| Crystal | Space group | Case | Functional | Remark | Result | experiment |
|---|---|---|---|---|---|---|
| TiMoN2 | P4/mmm, tetragonal | - | PBEsol | without LO-TO splitting | maximum zone-center phonon frequency (no LO-TO splitting) 519 cm-1 | - |
| Ti3Mn3InSb | Amm2 | +1.6% biaxial strain in the (001) plane | optB88-vdW | doubtful | density of states N(E) averaged over approximately EF ± 0.2 eV 0.859 states/eV per atom; spin polarization near the Fermi level -17.33 %; max. atomic spin moment ms 2.473 μB | - |
| CaZn2P2 | P-3m1, trigonal | (10-10)-plane biaxial strain: +3%, cell clamped out of plane | PBEsol | - | average nearest-neighbor distance ⟨dNN⟩ 2.527 angstrom; minimum first-shell coordination distance d_min of P 2.422 angstrom; longest P–neighbour distance in the first coordination sphere 2.544 angstrom | - |
| Pb2SiC2 | R3m, rhombohedral | - | PET-MAD-S 1.6 (machine-learned potential) | doubtful: it relaxed to a cell whose proportions differ from the given one's by over 8% | ΔEf 1.37 eV atom⁻¹ | - |
| SrSnHfZrO6 | R3m, rhombohedral | -1% (0001) biaxial strain | CHGNet 0.3.0 (machine-learned potential) | - | volume 14.7 Å³/atom | - |
| Co4Fe2AlGe | P4/nmm, tetragonal | - | PET-OMat-S (machine-learned potential) | - | volume 11.7 Å³/atom | - |
| Cs2Pb2F3Br3 | Pmm2 | - | PBEsol | - | harmonic average of the effective mass of holes over crystal directions 0.885 m_e | - |
| Sc2ZnSnO6 | P-6m2, hexagonal | pressurized to 8 GPa | GW (G0W0@PBE) | - | calculated minimum direct energy gap 2.114 eV | - |
| TiBiFe2O6 | R3, rhombohedral | - | r2SCAN | not the ground state; doubtful: it includes the strain energy of another functional's geometry | ΔEf -1.96 eV atom⁻¹ | - |
| Si8C7Ge | Pm | - | LAK | doubtful: it includes the strain energy of another functional's geometry | ΔEf 0.00 eV atom⁻¹ | - |
| ordered TaAs0.5P0.5 | Imm2, orthorhombic | (100)-plane biaxial strain: +1.6%, cell clamped out of plane | PBEsol | - | strain energy per atom 11.23 meV atom⁻¹; average in-plane stress (tensile positive) 6.784 GPa | - |
| V3CrO8 | Cmmm | +0.5% biaxial strain in the (001) plane | PBEsol | - | volume 9.6 Å³/atom | - |
| NaCl-type MgTe | - | - | PBE | - | calculated minimum direct energy gap 2.100 eV | MgTe (F-43m): band gap = 3.5 eV (quoted in the Experimental column of Table 1) |
| defect chalcopyrite HgGa2S4 | - | - | PBE | - | calculated energy band gap 1.55 eV | band gap = 2.84 eV (300 K, same data interpreted as direct gap, unpolarized, optical measurements) |
| Ge2N2O | Cmc2_1, orthorhombic | -2.4% (100) biaxial strain | HSE06@PBE | - | calculated energy band gap 4.14 eV | - |
| KSnP | P6_3mc, hexagonal | with the lattice vectors of KSnAs | r2SCAN | - | Hill-averaged shear modulus GH 17.41 GPa; E_VRH 41.62 GPa; elastic tensor component C11 53.65 GPa; elastic tensor component C12 10.68 GPa; elastic tensor component C13 10.69 GPa | - |
| chalcopyrite CdSnAs2 | - | - | SevenNet-l3i5+D3(BJ) (machine-learned potential) | without LO-TO splitting | maximum zone-center phonon frequency (no LO-TO splitting) 209 cm-1 | - |
| Sr2RuO2S2 | Imm2, orthorhombic | - | r2SCAN | doubtful: it includes the strain energy of another functional's geometry | ΔEf -1.75 eV atom⁻¹ | - |
| FeMo2 | P-3m1, trigonal | ordered P-3m1 structure with 67% unlike-atom pairs | EAM (force field) | - | bulk elastic modulus 201 GPa | - |
| ScGaAl2N4 | P3m1 | - | LDA | - | a-axis lattice constant 3.194 angstrom; lattice parameter c 20.57 angstrom; theoretical density 4.107 g/cm3; average nearest-neighbor distance ⟨dNN⟩ 1.917 angstrom | - |
| TiSi3C4 | P3m1 | +0.8% biaxial strain in the (0001) plane | PBEsol | - | a-axis lattice constant 3.147 angstrom; lattice parameter c 20.67 angstrom; theoretical density 3.376 g/cm3; average nearest-neighbor distance ⟨dNN⟩ 1.913 angstrom; minimum first-shell coordination distance d_min of Ti 1.966 angstrom; longest Ti–neighbour distance in the first coordination sphere 2.069 angstrom | - |
| ordered In0.5Ga0.5N | P3m1, trigonal | - | PBEsol | - | a-axis lattice constant 3.354 angstrom; lattice parameter c 5.500 angstrom; theoretical density 6.589 g/cm3; average nearest-neighbor distance ⟨dNN⟩ 1.994 angstrom | - |
| MgZnO2 | C2 | - | PBEsol | - | E − E(C2/m ordering) 0.794 meV atom⁻¹ | - |
| beta-NaS | P63/mmc | at 4 GPa | PBE | - | (V − V0)/V0 -11.43 % | - |